Crystal  Space group  Case  expt.  Method  Remark  Result
Si₃Ge₂Sn  Imm2, #44  -1.6% [100] uniaxial strain  -  DFT (LDA)  -  energy relative to the unstrained cell 2.569 meV/atom; uniaxial stress, positive in tension -2.316 GPa
Mo₄Te₃S₅  Cm, #8  -  -  PBE+D3(BJ)  -  hole mass (harmonic mean over directions) 1.116 m_e
Mn₂Zn₂OF₆  Fd3̄m, #227  -  -  PBE+U  -  volume 12.5 Å³ per atom
Ga₂SeS  -  two-dimensional structure  -  PW91  doubtful  electron affinity 3.98 eV
In₂GaAlN₄  Fmm2, #42  -  -  DFT (LDA)  doubtful: it includes the strain energy of another functional's geometry  energy relative to the I-4 order 34.13 meV/atom
PtPd₃  R3̄m, #166  -  -  SevenNet-l3i5 (machine-learned potential)  -  volume 15.5 Å³ per atom
W₃AlC₂  P6₃/mmc, #194  in the unit cell of Ta₃AlC₂  -  DFT (LDA)  -  density of states within about 0.4 eV of the Fermi level 0.680 states/eV per atom
TiMo₂TaS₈  P3m1, #156  -  -  PBE+D3(BJ)  -  density of states within about 0.4 eV of the Fermi level 0.283 states/eV per atom
Sn₃Ge₅  Pm, #6  -  -  DFT-r2SCAN  -  volume 27.3 Å³ per atom
MoCo₂  Fd3̄m, #227  in the unit cell of NbCo₂  -  LDA (VWN)  -  magnetic moment 0.39 μB per atom
Ni2VCr3O8  Cm  -  -  PBE+U  -  volume 10.9 Å³ per atom
TiNiSb  F4̄3m, #216  -  -  DFT-PBEsol  -  density of states within about 0.2 eV of the Fermi level 1.067 states/eV per atom; mean Fermi velocity 2.513 10⁵ m/s; Drude plasma energy (mean over directions) 3.626 eV; resistivity times mean free path, ρλ (mean over directions) 10.75 10⁻¹⁶ Ω m²
W₃MoS₂Te₆  Pm, #6  -2.4% [100] uniaxial strain  -  r²SCAN+D3(BJ)  -  lattice constant a 6.106 Å; lattice constant b 3.416 Å; lattice constant c 13.87 Å; density 8.477 g/cm³; mean distance to the nearest neighbour 2.581 Å; shortest distance from W to its first shell of neighbours 2.396 Å
CoCu  R3̄m, #166  -  -  DFT-PBEsol  -  volume 11.0 Å³ per atom
Sn₂ZrTiO₆  P4/mmm, #123  -  -  mBJ  doubtful  electron effective mass 0.96 electron masses
MoTaAs3  C2/m  -0.5% uniaxial strain along [100]  -  DFT-PBE  -  lattice constant a 13.43 Å; lattice constant b 3.349 Å; lattice constant c 9.752 Å; density 9.111 g/cm³; mean distance to the nearest neighbour 2.561 Å; shortest distance from Mo to its first shell of neighbours 2.532 Å
Cd₄SSe₃  P4/mmm, #123  -  -  SCAN  doubtful: it includes the strain energy of another functional's geometry  formation energy -0.60 eV per atom
SrFeCO₂  P4/mmm, #123  ferromagnetically ordered  -  DFT (LDA)  -  density of states within about 0.4 eV of the Fermi level 0.451 states/eV per atom; spin polarisation near the Fermi level -24.93 %; largest spin moment on one atom 1.991 μB
In₃Ga₂AlN₆  Cm, #8  -  -  PBE+D3  doubtful: it includes the strain energy of another functional's geometry  formation energy -0.46 eV per atom
galena (lead sulfide)  Fm3̄m, #225  -0.75% [001] uniaxial strain  -  DFT-PBE  -  energy relative to the unstrained cell 0.627 meV/atom; uniaxial stress, positive in tension -0.983 GPa
Hf6C5N  P-3m1  -  -  SevenNet-0 (machine-learned potential)  -  volume 12.4 Å³ per atom
HfPtSe₄  P2/m, #10  +1.6% equibiaxial strain in (100)  -  MACE-MPA-0+D3(BJ) (machine-learned potential)  -  volume 23.0 Å³ per atom
TiWN  Cm, #8  -  -  DFT-r2SCAN  -  density of states within about 0.2 eV of the Fermi level 0.337 states/eV per atom
magnesium sulfate  F4̄3m, #216  under 1.5 GPa  -  DFT-PBEsol  -  theoretical smallest direct gap 5.487 eV
In4Se3S  P3m1  -  -  PBE+D3(BJ)  -  theoretical band gap 0.45 eV
manganese  Im3̄m, #229  -  Mn (I-43m): volume 12.20 Å³/atom (diffraction)  DFT-PBE  -  volume 11.0 Å³ per atom
HgSiO₃  C2/m, #12  -  -  DFT-PBE  -  lattice constant a 14.88 Å; lattice constant b 2.840 Å; lattice constant c 5.949 Å; density 7.516 g/cm³; mean distance to the nearest neighbour 1.848 Å; β of the conventional cell 103.5 °
InGa₃Al₂N₆  Cm, #8  -3% equibiaxial strain in (010)  -  DFT-PBEsol  -  longest distance from Ga to its first shell of neighbours 1.955 Å; strain normal to the (010) plane 2.386 %
InGaTe₂  I222, #23  -  -  vdW-DF  -  volume 34.7 Å³ per atom
WMoO₆  Pmma, #51  -  -  MACE-MPA-0 (machine-learned potential)  -  volume 14.3 Å³ per atom
Zr₃GeO₈  P4̄m2, #115  -  -  DFT-PBEsol  -  hole mass (harmonic mean over directions) 1.286 m_e
cubic LaCoO3  Pm-3m  at 6 GPa  LaCoO3 (phase not stated): saturation moment per atom 0.14 μB (epitaxial film under tensile strain)  DFT-r2SCAN  -  magnetic moment 0.27 μB per atom